Simulation summary

BEEF-vdW predicts that Cs2AuCl (Cmcm, no. 63) (biaxially strained by -1.2% in the (001) plane) (remark: doubtful: it relaxed to a cell whose proportions differ from the given one's by over 8%) has a calculated minimum vertical band gap of 1.899 eV.

HISS gives TiAg (Pmma, no. 51) a near-Fermi-level density of states (DOS, window half-width ≈ 0.2 eV) of 0.521 states/eV per atom, a spin polarization around the Fermi energy of -5.34 % and a largest atomic spin magnetic moment of 1.431 μ_B.

MACE-MPA-0 (machine-learned potential) predicts that Cs2TaOBr3Cl2 (Fmm2) has an atomic volume of 36 Å3/atom.

LDA predicts that Na2LiTlI4 (Cmmm, no. 65) has a lowest optical phonon frequency at Γ (imaginary shown as negative) of 32.78 cm^-1, an ε_∞ (isotropic average) of 4.684 and a mean long-wavelength refractive index of 2.164.

PBEsol gives half-Heusler NbIrGe (-1.5% uniaxial strain parallel to [111]) an atomic volume of 17 Å3/atom. In the lab, unstrained NbIrGe (Pnma) shows a volume of 15.52 Å³/atom (diffraction).

r2SCAN predicts that B3 aluminum phosphide has an E_f of -0.7 eV/atom. In the lab, it shows a formation enthalpy of -166.5 kJ/mol (single crystal, 298 K).

PBEsol gives CaZnSi (Imma, no. 74) a ρ_calc of 4.087 g/cm3, an average nearest-neighbour interatomic distance of 2.799 angstrom, a lattice parameter along the a axis of 5.221 angstrom, a lattice constant b of 5.479 angstrom, a c of 7.586 angstrom and an average of the 6 shortest interatomic distances from the Zn site of 2.656 angstrom.

PBEsol predicts that WPd2 (Immm) has a near-Fermi-level density of states (DOS, window half-width ≈ 0.2 eV) of 0.569 states/eV per atom, an average band velocity magnitude at E_F of 4.957 10⁵ m/s, a modulus of rigidity (Hill average) of 122.3 GPa, a Hill-averaged Young's modulus of 318.9 GPa, a Hill-averaged Poisson ratio of 0.304 and a polycrystalline longitudinal sound velocity of 5.373 km s⁻¹.

PBEsol gives Lu2ZrIn (P4/mmm) (remark: without LO-TO splitting) an ω_max(Γ) of 149 cm^-1.

TPSS predicts that PtGa (P6_3/mmc, no. 194) has an atomic volume of 17 Å3/atom.

r2SCAN-L predicts that Sc4SiSe3 (I4/mmm, no. 139) (+2% uniaxial strain parallel to [100]) has an atomic volume of 21 Å3/atom.

PBEsol gives TaV5Sn6 (Immm, no. 71) a polycrystalline longitudinal sound velocity of 5.254 km s⁻¹, a S-wave velocity of the polycrystalline material of 3.013 km s⁻¹ and a θ_D from the mean sound velocity of 367.8 K.

r2SCAN gives Nb3Mo3SnGe (R3, no. 146) a phonon-induced electrical resistivity parallel to the basal plane at room temperature of 58.71 μΩ-cm, a phonon-limited resistivity along the c axis at room temperature of 55.79 μΩ-cm, an electron-phonon coupling constant λ of 0.441 and a conduction-electron mean free path at room temperature of 3.935 nm.

r2SCAN+SOC gives InGeSn4Te6 (C2/m, no. 12) a near-Fermi-level density of states (DOS, window half-width ≈ 0.4 eV) of 0.239 states/eV per atom.

r2SCAN gives V3Cu2 (I4/mmm) (at 9 GPa) a near-Fermi-level density of states (DOS, window half-width ≈ 0.2 eV) of 0.671 states/eV per atom.

sX-LDA predicts that Mg2STe (P3m1) has an atomic volume of 26 Å3/atom.

PBEsol predicts that rhombohedral lanthanum ferrite (-1% uniaxial strain parallel to [0001]) has a calculated E_gap of 0.0 eV.

HSE06 gives SrFeCoSi2 (I-4m2, no. 119) (biaxially strained by +2.25% in the (001) plane) an atomic volume of 17 Å3/atom.

v2-sregTM gives YGe3 (Cmcm, no. 63) (+2% uniaxial strain parallel to [010]) a near-Fermi-level density of states (DOS, window half-width ≈ 0.2 eV) of 0.298 states/eV per atom.

HSE06+D3(BJ) predicts that Hf3S2Se2Te2 (P3m1) (-1.5% biaxial strain in the (0001) plane) has a near-Fermi-level density of states (DOS, window half-width ≈ 0.2 eV) of 0.162 states/eV per atom, a strain energy per atom of 4.693 meV/atom and an average in-plane normal stress (+ tensile, − compressive) of -2.056 GPa.

PET-MAD-S 1.6 (machine-learned potential) predicts that SrAgSi (P6_3/mmc, no. 194) has a modulus of rigidity (Hill average) of 28.69 GPa, a Hill-averaged Young's modulus of 73.40 GPa, an elastic stiffness coefficient c11 of 107.0 GPa, an elastic stiffness coefficient c12 of 56.47 GPa, an elastic stiffness coefficient c13 of 31.62 GPa and an elastic stiffness coefficient c33 of 68.19 GPa.

HSE06 gives NaO (sodium peroxide) (P6_3/mmc, no. 194) (at 1.5 GPa) a calculated E_gap of 4.0 eV.

HSE06 gives MgZn2In2O6 (R3m, no. 160) (biaxially strained by +2% in the (11-20) plane) a calculated minimum vertical band gap of 2.556 eV.

MACE-MPA-0 (machine-learned potential) gives NaGaGeO4 (I-4, no. 82) a bulk modulus K of 48 GPa.